{"formula": "Ta", "sg": "Pnma", "xc": "r2SCAN meta-GGA", "volume [Å³/atom]": 18.1, "observed": "Ta (P-421m): volume 18.44 Å³/atom (295 K, diffraction)"}
{"formula": "La4Bi2O", "sg": "I4/mmm", "xc": "r2SCAN+rVV10", "volume [Å³/atom]": 29.7}